DFT results

When RbScCl2F2 (P4/mmm) is calculated with r²SCAN, of the electrons alone, at long wavelengths, the refractive index (RI) is 1.594 and the Δn is 0.125.
As measured, InPO4 (Cmcm) has a refractive index of 1.623 (orthorhombic, greatest principal value). We ran r²SCAN, of the electrons alone, at long wavelengths on CrVO4-type InPO4 and found that its refractive index (RI) is 1.744 and its Δn is 0.021.
We ran r²SCAN, of the electrons alone, at long wavelengths on double perovskite La2MgHfO6 and found that its refractive index (RI) is 2.081 and its Δn is 0.042.
When CsLuSn2O6 (P6_3/mcm) is calculated with r²SCAN, of the electrons alone, at long wavelengths, the refractive index (RI) is 1.711 and the Δn is 0.244.
When Cu3VTe3Se (R3m) is calculated with r²SCAN, of the electrons alone, the refractive index (RI) is 3.095 and the Δn is 0.093.
We ran r²SCAN, of the electrons alone, at long wavelengths on NaLaS2 (R-3m) and found that its refractive index (RI) is 2.179 and its Δn is 0.253.
In experiments on BiOBr (layered BiOBr, P4/nmm), the refractive index is 2.2 (nanostructure, at 1550 nm, in the basal plane, spectral ellipsometry). We ran HSE06+D3, of the electrons alone, at long wavelengths on tetragonal BiOBr (P4/nmm) and found that its refractive index (RI) is 2.458 and its Δn is 0.315.
We ran r²SCAN, of the electrons alone, at long wavelengths on Sc2WO6 (Pbcn) and found that its refractive index (RI) is 2.247 and its Δn is 0.058.
When LaPa3O9 (P3m1) is calculated with r²SCAN, of the electrons alone, at long wavelengths, the refractive index (RI) is 2.318 and the Δn is 0.012.
We ran r²SCAN, of the electrons alone, at long wavelengths on Cu4SiS4 (Pa-3) and found that its refractive index (RI) is 2.711 and its Δn is 0.000.
When Ba2InNbO6 (Fm-3m) is calculated with r²SCAN, of the electrons alone, at long wavelengths, the refractive index (RI) is 2.129 and the Δn is 0.000.
We ran r²SCAN, of the electrons alone, at long wavelengths on TlHgTaF6 (F-43m) and found that its refractive index (RI) is 1.548 and its Δn is 0.000.
When ScP3O8F2 (P1) is calculated with r²SCAN, of the electrons alone, at long wavelengths, the refractive index (RI) is 1.544 and the Δn is 0.075.
We ran r²SCAN, of the electrons alone, at long wavelengths on NaAl(SO4)2 (R-3) and found that its refractive index (RI) is 1.558 and its Δn is 0.004.
When Li2BaSiS4 (I-42m) is calculated with r²SCAN, of the electrons alone, at long wavelengths, the refractive index (RI) is 2.067 and the Δn is 0.017.
We ran r²SCAN, of the electrons alone, at long wavelengths on Li3MgZrN3 (R3m) and found that its refractive index (RI) is 2.458 and its Δn is 0.327.